Relaxed structures from a DFT study of interstitial Ar in YF3 (Pnma)

They can include metastable forms and reference structures, such as a clean host or a free molecule. Learned potentials proposed many of the starting structures, and made any amorphous part.

A periodic cell (ArF72Y24), relaxed in r2SCAN with forces of up to 0.22 eV/Å left:
97
Lattice="6.3732 -6.8609 4.3766 -6.3732 -6.8609 -4.3766 6.3732 0 -8.7532" pbc="T T T"
F 2.043 -6.413 -11.496
Y 2.266 -8.583 -10.8
F 1.064 -7.308 -9.331
F 3.043 -5.148 -9.252
Y 5.632 -1.723 -9.05
F 3.389 -8.584 -8.507
Y 0.861 -5.151 -8.534
F 5.275 -10.679 -8.366
F 5.277 -6.491 -8.363
F -1.022 -6.428 -8.266
F 5.359 -3.889 -8.255
F 2.189 -10.696 -7.181
F 8.551 -10.679 -7.205
F 2.189 -6.469 -7.18
F 8.549 -6.486 -7.203
Ar 6.419 -8.595 -7.091
F 2.211 -3.923 -7.141
F 8.417 -3.892 -7.121
F 0.176 -8.584 -7.005
F 6.496 -1.723 -6.992
Y 4.058 -11.988 -6.885
Y 4.056 -5.176 -6.886
Y 2.426 -8.583 -6.361
F 6.234 -11.975 -6.249
F -0.14 -5.163 -6.236
F 6.233 -5.192 -6.248
Y 2.479 -1.722 -6.213
Y 8.934 -8.585 -6.088
F -2.113 -7.31 -6.145
F 4.325 -3.028 -6.057
F 4.326 -0.416 -6.056
F 4.287 -9.866 -6.015
F 4.288 -7.3 -6.015
F 7.389 -9.957 -5.121
F 7.384 -7.21 -5.126
F 1.085 -9.866 -5.011
F 1.086 -7.298 -5.011
F 0.993 -2.979 -5.012
F 7.436 -2.999 -4.956
F -5.29 -7.29 -4.943
F 9.413 -5.159 -4.877
F 3.07 -12.033 -4.818
Y -0.801 -8.583 -4.813
F -3.361 -5.336 -4.789
F 3.071 -5.133 -4.818
Y 5.57 -1.722 -4.658
Y 5.524 -8.584 -4.399
Y 0.845 -12.026 -4.21
Y 7.232 -5.154 -4.157
Y 0.847 -5.137 -4.21
F -3.05 -8.583 -4.109
F -1.024 -10.719 -3.952
F 3.26 -8.582 -4.04
F 9.855 -8.582 -3.998
F -1.024 -6.446 -3.953
F 3.359 -1.722 -4.011
F 11.732 -6.417 -3.879
F -1.024 -3.888 -3.861
F 5.35 -3.878 -3.891
F 5.317 -10.75 -3.813
F 5.317 -6.421 -3.807
F 7.351 -8.576 -3.229
F 2.117 -13.325 -2.799
F 2.083 -10.758 -2.831
F 2.084 -6.407 -2.83
F 8.587 -6.378 -2.764
F 2.117 -3.84 -2.797
F 0.124 -8.582 -2.734
Y -2.376 -5.146 -2.574
F 0.172 -1.721 -2.576
Y 3.989 -12.028 -2.492
Y 3.989 -5.136 -2.492
F 5.322 -8.595 -2.314
Y 2.349 -8.584 -2.008
Y 2.364 -1.722 -1.954
F -2.216 -9.873 -1.882
F -2.215 -7.293 -1.882
F 6.234 -5.138 -1.861
F -0.173 -11.979 -1.85
F -0.174 -5.188 -1.85
F 4.26 -2.995 -1.767
F -2.028 -3.041 -1.657
F 3.863 -10.069 -1.36
F 3.873 -7.1 -1.369
F 1.01 -9.844 -0.657
Y -0.92 -8.584 -0.729
F 1.01 -7.321 -0.656
F 7.363 -7.322 -0.638
F 1.084 -3.015 -0.567
F 3.012 -4.974 -0.414
Y 5.424 -8.583 -0.185
Y 0.825 -11.985 0.197
Y 0.824 -5.18 0.196
F 5.347 -6.416 0.514
F 3.355 -8.58 0.617
Y 3.998 -5.158 1.803
F 4.345 -7.264 2.72

A periodic cell (ArF72Y24, charge +2), relaxed in r2SCAN with forces of up to 0.16 eV/Å left:
97
Lattice="6.3732 -6.8609 4.3766 -6.3732 -6.8609 -4.3766 6.3732 0 -8.7532" pbc="T T T"
F 2.058 -6.395 -11.51
Y 2.268 -8.608 -10.826
F 1.071 -7.338 -9.344
F 3.05 -5.093 -9.243
Y 5.648 -1.713 -9.061
F 3.424 -8.607 -8.451
Y 0.839 -5.208 -8.522
F 5.265 -10.709 -8.355
F 5.315 -6.508 -8.405
F 5.436 -3.88 -8.361
F -1.015 -6.477 -8.268
F 2.181 -10.765 -7.174
F 2.243 -6.482 -7.219
Y 4.085 -5.099 -7.185
F 8.503 -10.65 -7.118
F 8.539 -6.546 -7.109
F 8.475 -3.961 -7.125
F 2.159 -3.925 -7.086
F 0.182 -8.616 -7.001
Ar 6.404 -8.633 -7.017
F 6.485 -1.76 -6.988
Y 4.041 -12.036 -6.858
Y 2.374 -8.636 -6.402
F 6.216 -5.256 -6.3
F 6.235 -11.929 -6.223
F -0.098 -5.196 -6.187
Y 2.417 -1.754 -6.248
Y 8.953 -8.602 -6.14
F -2.076 -7.332 -6.124
F 4.361 -7.346 -6.063
F 4.302 -3.097 -6.101
F 4.284 -0.481 -6.058
F 4.249 -9.86 -5.971
F 3.574 -5.954 -5.109
F 1.129 -9.871 -4.955
F 1.111 -7.28 -4.974
F 7.463 -3.033 -4.971
F 7.421 -9.862 -4.861
F 7.402 -7.388 -4.926
F -5.264 -7.29 -4.923
F 3.091 -12.048 -4.787
Y -0.772 -8.607 -4.776
F 9.446 -5.231 -4.837
F -3.33 -5.138 -4.783
F 1.085 -3.065 -4.848
Y 5.574 -1.781 -4.678
F 3.001 -4.624 -4.368
Y 5.491 -8.647 -4.308
Y 7.264 -5.198 -4.203
Y 0.908 -12.017 -4.118
F -3.013 -8.592 -4.094
F 9.8 -8.651 -3.999
F 3.316 -8.545 -3.983
Y 0.749 -5.212 -4.048
F 3.369 -1.809 -4.036
F -1.014 -10.747 -3.94
F -1.085 -6.478 -3.932
F 11.735 -6.443 -3.861
F -1.074 -3.9 -3.906
F 5.406 -3.943 -3.865
F 5.344 -10.805 -3.834
F 5.436 -6.493 -3.713
F 8.547 -6.497 -2.771
F 2.179 -13.305 -2.72
F 2.2 -10.733 -2.734
F 0.18 -8.572 -2.707
F 2.238 -6.422 -2.742
Y -2.406 -5.151 -2.582
F 2.096 -3.896 -2.605
F 0.191 -1.745 -2.559
Y 4.064 -12.056 -2.466
F 6.594 -8.646 -2.448
Y 4.182 -5.176 -2.305
F -0.119 -12.004 -1.864
F -2.204 -9.887 -1.867
Y 2.411 -8.603 -1.912
F -0.161 -5.228 -1.876
Y 2.4 -1.712 -1.946
F -2.239 -7.294 -1.838
F 6.346 -5.155 -1.785
F 4.319 -9.855 -1.725
F 4.303 -7.355 -1.654
F -2.016 -3.04 -1.706
F 4.283 -3.015 -1.741
Y -0.909 -8.601 -0.717
F 1.022 -9.871 -0.624
F 1.058 -7.346 -0.603
F 7.502 -7.335 -0.498
F 1.146 -3.008 -0.518
F 3.101 -5.209 -0.355
Y 5.593 -8.603 -0.232
Y 0.808 -11.987 0.218
Y 0.894 -5.215 0.199
F 3.373 -8.618 0.407
F 5.369 -6.443 0.476
Y 4.049 -5.195 1.859
F 4.369 -7.307 2.689

A periodic cell (ArF72Y24, charge -2), relaxed in r2SCAN with forces of up to 0.15 eV/Å left:
97
Lattice="6.3732 -6.8609 4.3766 -6.3732 -6.8609 -4.3766 6.3732 0 -8.7532" pbc="T T T"
F 1.972 -6.346 -11.606
Y 2.05 -8.584 -11.13
F 1.052 -7.284 -9.366
F 3.027 -5.148 -9.271
Y 5.802 -1.722 -9.001
Y 0.879 -5.178 -8.542
F 5.237 -10.655 -8.358
F 5.234 -6.512 -8.358
F 5.368 -13.239 -8.191
F 3.542 -8.591 -8.245
F -1.006 -6.409 -8.245
F 5.369 -3.928 -8.182
F 2.207 -10.678 -7.166
F 8.561 -10.65 -7.222
F 2.211 -6.499 -7.173
F 8.558 -6.523 -7.212
F 8.339 -3.963 -7.219
Ar 6.492 -8.574 -7.126
F 2.202 -3.968 -7.134
F 0.248 -8.583 -6.994
Y 4.052 -11.984 -6.868
Y 4.054 -5.187 -6.86
F 6.176 -1.723 -6.785
Y 2.491 -8.585 -6.308
F 6.211 -11.933 -6.214
F -2.094 -7.306 -6.153
F -0.116 -5.199 -6.212
F 6.214 -5.245 -6.211
Y 2.487 -1.719 -6.162
Y 9.032 -8.588 -5.988
F 4.343 -7.298 -5.95
F 4.243 -3.098 -5.964
F 4.247 -0.344 -5.966
F 4.343 -9.873 -5.947
F -5.482 -6.889 -5.341
F 7.415 -9.976 -5.146
F 7.419 -7.206 -5.117
F 1.141 -9.872 -4.967
F 1.142 -7.296 -4.968
F 0.969 -2.998 -5.04
F 7.426 -3.02 -4.985
Y -0.745 -8.582 -4.858
F 9.404 -5.166 -4.883
F 3.078 -11.938 -4.812
F -3.347 -5.278 -4.819
F 3.073 -5.23 -4.812
Y 5.552 -1.721 -4.615
Y 5.595 -8.581 -4.376
Y 0.848 -12.03 -4.172
Y 0.846 -5.134 -4.176
Y 7.247 -5.127 -4.161
F -2.817 -8.581 -4.099
F -1.033 -10.71 -4.004
F 3.32 -8.582 -3.986
F -1.033 -6.454 -4.004
F 3.381 -1.719 -4.012
F 9.926 -8.581 -3.904
F -1.031 -3.901 -3.865
F 5.364 -3.89 -3.864
F 5.37 -10.73 -3.752
F 5.356 -6.42 -3.769
F 7.452 -8.624 -3.278
F 2.216 -13.318 -2.905
F 2.215 -3.842 -2.912
F 2.084 -10.758 -2.782
F 2.078 -6.405 -2.784
F 8.568 -6.358 -2.76
F 0.095 -8.581 -2.747
Y -2.409 -5.169 -2.599
F 0.209 -1.721 -2.636
Y 4.009 -12.036 -2.49
Y 4.004 -5.128 -2.485
F 5.466 -8.531 -2.283
Y 2.308 -8.582 -2.011
F -0.258 -11.767 -1.909
F -2.343 -9.878 -1.883
F -2.343 -7.293 -1.883
F -0.262 -5.398 -1.905
F 6.256 -5.112 -1.837
F 4.277 -2.996 -1.776
Y 2.305 -1.722 -1.697
F -1.99 -3.098 -1.633
F 3.904 -10 -1.401
F 3.864 -7.15 -1.37
F 0.888 -3.418 -0.968
Y -1.05 -8.585 -0.755
F 0.977 -9.805 -0.662
F 0.974 -7.36 -0.661
F 7.351 -7.302 -0.654
F 3.022 -5.009 -0.435
Y 5.433 -8.581 -0.166
Y 0.777 -11.9 0.159
Y 0.776 -5.266 0.16
F 5.342 -6.401 0.51
F 3.389 -8.59 0.675
Y 3.963 -5.14 1.78
F 4.384 -7.211 2.737

A periodic cell (ArF72Y24, charge -4), relaxed in r2SCAN with forces of up to 0.17 eV/Å left:
97
Lattice="6.3732 -6.8609 4.3766 -6.3732 -6.8609 -4.3766 6.3732 0 -8.7532" pbc="T T T"
F 2.14 -6.514 -11.63
Y 2.33 -8.575 -10.709
F 1.024 -7.331 -9.357
F 2.729 -5.147 -9.365
Y 5.503 -8.649 -9.069
Y 5.502 -1.641 -9.069
Y 0.591 -5.146 -8.648
F 5.308 -10.728 -8.261
F 3.294 -8.635 -8.338
Y 6.837 -5.146 -8.23
F -0.935 -6.809 -7.958
F 5.252 -6.85 -7.92
F 5.254 -3.442 -7.919
F 8.514 -10.637 -7.254
F 8.407 -6.463 -7.183
F 8.406 -3.83 -7.184
F 2.267 -10.742 -7.061
F 1.967 -6.487 -7.115
F 1.966 -3.804 -7.116
F 6.571 -8.642 -6.997
F 6.572 -1.649 -6.998
F 0.253 -8.688 -6.93
Y 4.096 -5.145 -6.924
Y 4.274 -12.007 -6.532
F 6.55 -12.008 -6.48
Y 2.374 -8.666 -6.269
Y 8.704 -8.575 -6.333
F -0.297 -5.148 -6.303
Y 2.375 -1.623 -6.27
F 4.362 -9.783 -6.027
F -2.24 -7.287 -6.02
F 6.275 -5.149 -6.01
F 4.361 -0.509 -6.029
F 4.069 -7.269 -5.836
F 4.07 -3.022 -5.837
Y 1.625 -5.145 -5.208
F 7.397 -9.822 -4.983
F 9.288 -5.143 -5.004
F 1.015 -9.867 -4.869
F 1.067 -7.317 -4.9
F 7.495 -7.275 -4.927
F -3.43 -5.144 -4.865
F 1.066 -2.974 -4.902
F 7.493 -3.018 -4.929
F 2.782 -12.006 -4.787
Y -0.855 -8.502 -4.663
Y 5.58 -8.478 -4.626
F 3.704 -5.145 -4.554
Y 5.578 -1.812 -4.627
Y 0.734 -12.007 -4.017
F -3.126 -8.691 -4.048
F 3.317 -8.746 -3.989
F 9.669 -8.518 -3.961
Y 7.354 -5.146 -4.01
F 3.316 -1.549 -3.99
F -1.111 -10.694 -3.856
F 11.68 -6.422 -3.886
F -1.343 -6.571 -3.828
F -1.334 -3.723 -3.822
F 5.538 -6.453 -3.709
F 5.538 -3.837 -3.708
F 5.443 -10.34 -3.575
F 2.523 -6.584 -2.885
F 2.513 -3.715 -2.882
Y 4.017 -12.006 -2.795
F 2.05 -13.292 -2.709
F 2.05 -10.72 -2.709
F 8.642 -6.41 -2.685
F 0.117 -8.592 -2.609
F 6.628 -8.458 -2.554
Ar 0.513 -5.164 -2.634
Y -2.479 -5.146 -2.58
F 0.116 -1.699 -2.608
Y 4.155 -5.146 -2.384
Y 2.364 -8.551 -1.929
Y 2.362 -1.742 -1.931
F -0.258 -12.006 -1.847
F -2.199 -9.902 -1.706
F 4.379 -7.35 -1.656
F 6.334 -5.146 -1.724
F 4.375 -2.942 -1.657
F 4.134 -9.867 -1.639
F -2.21 -7.365 -1.615
F -2.21 -2.925 -1.615
F -1.181 -5.144 -0.871
F 0.928 -7.207 -0.659
F 0.925 -3.089 -0.663
F 1.024 -9.833 -0.597
F 1.024 -0.458 -0.597
F 7.39 -7.286 -0.491
F 3.102 -5.145 -0.408
Y 5.519 -8.649 -0.283
Y 0.842 -12.007 0.135
F 3.25 -8.461 0.33
F 5.262 -6.456 0.521
Y 3.877 -5.146 1.78
F 4.173 -7.248 2.672

A periodic cell (ArF72Y24, charge -3, atomic moments summing to 0.8 μB), relaxed in r2SCAN with forces of up to 0.19 eV/Å left:
97
Lattice="6.3732 -6.8609 4.3766 -6.3732 -6.8609 -4.3766 6.3732 0 -8.7532" pbc="T T T"
F 2.15 -6.483 -11.61
Y 2.328 -8.574 -10.699
F 5.171 -5.146 -9.562
F 0.992 -7.302 -9.329
F 2.737 -5.145 -9.325
Y 5.509 -8.642 -9.069
Y 5.511 -1.649 -9.07
Y 0.656 -5.146 -8.662
F 3.272 -8.62 -8.368
F 5.294 -10.735 -8.296
F -1.125 -6.527 -8.185
Y 6.863 -5.146 -8.214
F 5.279 -6.86 -7.888
F 5.279 -3.431 -7.888
F 8.525 -10.669 -7.234
F 8.426 -6.468 -7.169
F 8.425 -3.823 -7.169
F 2.222 -10.739 -7.067
F 1.96 -6.461 -7.123
F 1.959 -3.83 -7.122
F 6.577 -8.696 -6.997
F 6.576 -1.594 -6.998
F 0.169 -8.528 -6.946
Y 4.114 -5.146 -6.904
Y 4.214 -12.005 -6.64
F 6.511 -12.006 -6.476
Y 2.35 -8.642 -6.311
Y 8.701 -8.578 -6.322
F -0.266 -5.147 -6.299
Y 2.347 -1.65 -6.311
F 4.318 -9.79 -6.075
F -2.188 -7.292 -6.055
F 4.316 -0.501 -6.077
F 6.286 -5.147 -6.009
F 4.058 -7.288 -5.838
F 4.056 -3.002 -5.838
Y 1.681 -5.147 -5.181
F 7.366 -9.85 -4.952
F 9.278 -5.144 -5.007
F 1.037 -9.86 -4.915
F 1.081 -7.313 -4.899
F 7.452 -7.314 -4.928
F -3.42 -5.145 -4.884
F 1.079 -2.981 -4.899
F 7.45 -2.978 -4.929
F 2.968 -12.006 -4.675
Y -0.842 -8.511 -4.632
Y 5.524 -8.541 -4.618
F 3.759 -5.145 -4.55
Y 5.523 -1.75 -4.618
Y 0.802 -12.006 -4.048
F -3.117 -8.656 -4.046
F 3.325 -8.742 -3.969
F 9.647 -8.533 -3.992
Y 7.326 -5.146 -4.034
F 3.324 -1.55 -3.97
F -1.052 -10.701 -3.851
F -1.345 -6.547 -3.853
F 11.667 -6.416 -3.919
F -1.345 -3.746 -3.852
F 5.249 -10.627 -3.809
F 5.542 -6.497 -3.683
F 5.542 -3.794 -3.683
F 2.523 -6.559 -2.891
F 2.521 -3.734 -2.891
F 2.059 -13.304 -2.691
F 2.059 -10.709 -2.691
F 8.595 -6.414 -2.69
F 0.142 -8.574 -2.602
F 6.541 -8.624 -2.57
Ar 0.497 -5.153 -2.586
F 0.142 -1.719 -2.603
Y 3.955 -12.006 -2.501
Y -2.447 -5.147 -2.537
Y 4.178 -5.146 -2.374
F -0.21 -12.006 -1.855
Y 2.371 -8.523 -1.918
Y 2.37 -1.769 -1.918
F -2.181 -9.887 -1.724
F 4.186 -9.861 -1.678
F 6.355 -5.146 -1.729
F -2.198 -7.355 -1.622
F 4.369 -7.348 -1.622
F -2.197 -2.937 -1.622
F 4.368 -2.943 -1.622
F 1.038 -9.837 -0.584
F 0.946 -7.209 -0.644
F 0.945 -3.085 -0.645
F 1.038 -0.453 -0.584
F 7.41 -7.293 -0.537
F 3.144 -5.145 -0.385
Y 5.531 -8.642 -0.256
Y 0.821 -12.006 0.154
F 3.256 -8.495 0.331
F 5.321 -6.452 0.526
Y 3.919 -5.144 1.789
F 4.192 -7.265 2.653

A periodic cell (ArF72Y24, charge -1, atomic moments summing to 0.9 μB), relaxed in r2SCAN with forces of up to 0.11 eV/Å left:
97
Lattice="6.3732 -6.8609 4.3766 -6.3732 -6.8609 -4.3766 6.3732 0 -8.7532" pbc="T T T"
F 2.094 -6.43 -11.513
Y 2.338 -8.558 -10.679
F 1.049 -7.282 -9.282
F 2.871 -5.149 -9.153
Y 5.533 -8.592 -9.034
Y 5.533 -1.701 -9.034
Y 0.754 -5.147 -8.583
F 5.3 -10.738 -8.283
F 3.306 -8.591 -8.34
F -1.115 -6.422 -8.332
F 5.404 -6.71 -7.883
F 5.405 -3.583 -7.881
F 2.132 -10.74 -7.111
F 8.467 -10.722 -7.136
F 2.005 -6.427 -7.055
F 8.485 -6.438 -7.092
F 2.005 -3.866 -7.055
F 8.484 -3.851 -7.093
F 0.161 -8.495 -6.987
Y 4.024 -12.007 -6.868
F 6.538 -8.699 -6.943
Y 4.08 -5.147 -6.908
F 6.537 -1.592 -6.944
F -0.24 -5.146 -6.355
F 6.218 -12.007 -6.257
Y 2.323 -8.652 -6.299
Y 8.713 -8.594 -6.301
Y 2.322 -1.64 -6.3
F 4.256 -9.871 -6.116
F -2.155 -7.288 -6.113
F 6.281 -5.148 -6.131
F 4.255 -0.421 -6.116
F 4.093 -7.31 -5.913
F 4.091 -2.983 -5.912
Y 1.589 -5.145 -5.082
F 0.995 -9.861 -4.923
F 7.424 -9.872 -4.905
F 1.041 -7.317 -4.899
F 7.449 -7.313 -4.937
F -3.452 -5.143 -4.882
F 1.04 -2.974 -4.9
F 7.447 -2.979 -4.94
F 3 -12.006 -4.796
F 9.42 -5.145 -4.777
Y 5.528 -8.582 -4.662
Y 5.527 -1.711 -4.661
Y -0.875 -8.516 -4.612
F 3.732 -5.147 -4.617
Y 0.798 -12.006 -4.085
Y 7.23 -5.146 -4.115
F 5.258 -10.731 -3.955
F 3.327 -8.751 -4.024
F -3.127 -8.618 -4.022
F 9.681 -8.563 -3.963
F 3.324 -1.539 -4.025
F -1.359 -6.527 -3.864
F 11.672 -6.414 -3.908
F -1.356 -3.766 -3.864
F -1.086 -10.725 -3.833
F 5.494 -6.512 -3.719
F 5.493 -3.78 -3.72
F 2.529 -6.571 -2.95
F 2.525 -3.723 -2.95
F 2.076 -13.297 -2.738
F 2.077 -10.715 -2.739
F 8.506 -6.412 -2.734
F 6.534 -8.656 -2.612
F 0.133 -8.557 -2.576
Ar 0.517 -5.151 -2.616
F 0.132 -1.734 -2.576
Y 3.956 -12.007 -2.518
Y -2.427 -5.145 -2.508
Y 4.152 -5.146 -2.384
Y 2.375 -1.742 -1.95
Y 2.376 -8.55 -1.949
F -0.172 -12.006 -1.821
F 6.316 -5.144 -1.759
F -2.158 -9.863 -1.675
F 4.219 -9.864 -1.736
F -2.193 -7.323 -1.596
F 4.33 -7.335 -1.598
F -2.193 -2.968 -1.597
F 4.331 -2.956 -1.599
F -1.071 -5.144 -0.836
F 1.04 -9.833 -0.559
F 1.013 -7.198 -0.629
F 1.012 -3.096 -0.632
F 1.041 -0.459 -0.559
F 7.368 -7.29 -0.547
F 2.975 -5.146 -0.396
Y 5.498 -8.636 -0.236
Y 0.815 -12.006 0.214
F 3.247 -8.535 0.355
Y 0.754 -5.146 0.404
F 5.287 -6.426 0.543
Y 3.993 -5.145 1.895
F 4.215 -7.288 2.703

A periodic cell (ArF72Y24, charge +1, atomic moments summing to 1 μB), relaxed in r2SCAN with forces of up to 0.19 eV/Å left:
97
Lattice="6.3732 -6.8609 4.3766 -6.3732 -6.8609 -4.3766 6.3732 0 -8.7532" pbc="T T T"
F 2.059 -6.388 -11.517
Y 2.261 -8.574 -10.821
F 1.067 -7.302 -9.342
F 3.029 -5.1 -9.239
Y 5.613 -1.712 -9.028
F 3.363 -8.571 -8.51
Y 0.845 -5.141 -8.544
F 5.263 -10.67 -8.363
F 5.251 -6.48 -8.357
F -1.015 -6.456 -8.266
F 5.338 -3.878 -8.262
F 2.176 -10.703 -7.188
F 8.529 -10.643 -7.152
F 8.539 -6.498 -7.19
F 2.162 -6.428 -7.182
F 8.431 -3.9 -7.159
Ar 6.414 -8.576 -7.073
F 2.157 -3.837 -7.138
F 0.157 -8.587 -7.005
F 6.483 -1.724 -6.982
Y 4.061 -11.978 -6.877
Y 4.031 -5.157 -6.892
Y 2.373 -8.573 -6.414
F 6.258 -11.932 -6.263
F 6.219 -5.209 -6.256
F -0.144 -5.13 -6.251
Y 2.489 -1.713 -6.191
Y 8.929 -8.574 -6.134
F -2.124 -7.311 -6.132
F 4.311 -3.025 -6.064
F 4.327 -0.427 -6.059
F 4.241 -9.832 -6.044
F 4.234 -7.304 -6.009
F 7.421 -7.23 -5.1
F 1.09 -9.858 -5
F 7.361 -9.84 -4.975
F 1.094 -7.297 -4.999
F 7.442 -3.007 -4.971
F -5.289 -7.293 -4.926
F 9.41 -5.161 -4.881
F 1.077 -2.967 -4.911
F 3.045 -12.047 -4.812
Y -0.806 -8.58 -4.797
F -3.35 -5.215 -4.802
F 3.062 -5.134 -4.817
Y 5.578 -1.734 -4.668
Y 5.425 -8.596 -4.467
Y 0.838 -12.006 -4.191
Y 7.239 -5.166 -4.164
Y 0.856 -5.148 -4.192
F -3.052 -8.587 -4.113
F 5.243 -10.814 -3.955
F 3.291 -8.615 -3.96
F 9.781 -8.581 -4.004
F -1.031 -6.435 -3.957
F 3.363 -1.716 -4.02
F -1.036 -10.716 -3.95
F 11.719 -6.41 -3.878
F -1.026 -3.876 -3.878
F 5.353 -3.895 -3.903
F 5.308 -6.455 -3.836
F 7.132 -8.18 -3.079
F 2.105 -13.331 -2.785
F 2.092 -10.753 -2.787
F 2.129 -6.433 -2.783
F 8.622 -6.377 -2.754
F 2.132 -3.875 -2.753
F 0.117 -8.576 -2.715
Y -2.377 -5.138 -2.569
Y 3.991 -12.066 -2.531
Y 4.022 -5.15 -2.5
F 0.172 -1.71 -2.544
F 5.707 -9.175 -2.269
Y 2.317 -8.57 -1.956
F -0.178 -11.983 -1.857
F -2.229 -9.865 -1.879
F -2.226 -7.282 -1.879
F -0.172 -5.185 -1.861
F 6.253 -5.151 -1.869
Y 2.37 -1.739 -1.943
F 4.266 -3.008 -1.758
F -2.02 -3.011 -1.691
F 4.174 -7.31 -1.621
F 3.989 -9.998 -1.485
Y -0.948 -8.577 -0.715
F 1.001 -9.837 -0.627
F 0.991 -7.313 -0.634
F 7.359 -7.321 -0.61
F 1.072 -3.014 -0.558
F 3.036 -5.131 -0.438
Y 5.476 -8.568 -0.106
Y 0.818 -11.98 0.194
Y 0.81 -5.18 0.198
F 3.324 -8.559 0.492
F 5.318 -6.408 0.49
Y 3.988 -5.155 1.812
F 4.347 -7.279 2.693

A periodic cell (ArF72Y24, charge +1, atomic moments summing to 1 μB), relaxed in r2SCAN with forces of up to 0.16 eV/Å left:
97
Lattice="6.3732 -6.8609 4.3766 -6.3732 -6.8609 -4.3766 6.3732 0 -8.7532" pbc="T T T"
F 2.071 -6.479 -11.458
Y 2.29 -8.611 -10.728
F 0.982 -7.343 -9.313
F 3 -5.205 -9.171
Y 5.476 -8.647 -9.077
Y 5.485 -1.756 -9.043
F 3.265 -8.624 -8.458
Y 0.785 -5.191 -8.529
F 5.231 -6.512 -8.283
F 5.238 -3.92 -8.293
F 5.241 -10.76 -8.212
F -1.113 -6.452 -8.246
F 2.08 -10.796 -7.235
F 2.062 -6.478 -7.16
F 8.467 -10.785 -7.088
F 8.456 -6.475 -7.146
F 2.078 -3.914 -7.136
F 8.415 -3.943 -7.084
F 0.053 -8.669 -7.033
F 6.462 -8.621 -6.98
F 6.437 -1.763 -6.977
Y 3.941 -5.211 -6.928
Y 3.951 -12.046 -6.806
Y 2.218 -8.642 -6.472
Y 8.725 -8.648 -6.35
F 6.174 -5.207 -6.35
Y 2.299 -1.76 -6.337
F 6.177 -12.031 -6.198
F -0.155 -5.176 -6.232
F -2.12 -7.394 -6.051
F 4.177 -3.074 -6.062
F 4.137 -9.885 -6.036
F 4.104 -7.37 -6.041
F 4.15 -0.468 -6.016
F 0.847 -10.082 -5.055
F 0.918 -7.351 -5.035
F 7.471 -7.358 -5.001
F 0.994 -3.053 -4.969
F 7.38 -3.007 -4.979
F 7.431 -9.912 -4.943
F 9.468 -5.19 -4.855
Y 5.596 -8.61 -4.777
F 2.952 -5.213 -4.809
F 2.945 -12.022 -4.694
Y -0.895 -8.666 -4.651
F -3.342 -5.218 -4.716
Y 5.458 -1.764 -4.681
Y 7.299 -5.174 -4.469
F 2.486 -9.099 -4.199
Y 0.717 -5.217 -4.173
F -3.109 -8.669 -4.045
F 9.672 -8.646 -4.014
F 5.414 -6.373 -4.019
F 3.297 -1.823 -3.968
F 5.287 -10.732 -3.873
F -1.118 -6.498 -3.88
F -1.1 -3.914 -3.882
F 5.33 -3.944 -3.896
F -1.086 -10.823 -3.839
F 11.626 -6.476 -3.823
Y 0.873 -12.065 -3.736
F 3.901 -8.101 -3.478
F 1.988 -6.519 -2.775
F 8.495 -6.474 -2.84
F 1.994 -3.921 -2.774
Y 3.79 -5.207 -2.678
F 2.18 -13.37 -2.595
F 0.133 -8.692 -2.591
F 6.5 -8.519 -2.61
F 0.129 -1.764 -2.58
F 2.134 -10.813 -2.497
Y -2.394 -5.204 -2.483
Y 4.062 -12.053 -2.4
F -0.202 -5.21 -1.852
Y 2.326 -1.804 -1.898
Y 2.337 -8.605 -1.825
Ar 6.315 -5.376 -1.815
F -0.192 -12.035 -1.728
F -2.191 -9.915 -1.726
F -2.171 -7.368 -1.736
F 4.193 -3.15 -1.704
F -2.154 -3.044 -1.713
F 4.251 -9.877 -1.64
F 4.196 -7.139 -1.472
F 1.002 -9.896 -0.469
F 0.993 -7.346 -0.546
F 7.472 -7.332 -0.454
F 2.941 -5.145 -0.471
F 1 -3.05 -0.534
F 0.999 -0.478 -0.515
Y 5.541 -8.609 -0.267
Y 0.763 -5.196 0.196
Y 0.775 -12.057 0.331
F 3.302 -8.63 0.366
F 5.376 -6.484 0.616
Y 3.947 -5.2 1.831
F 4.195 -7.338 2.688
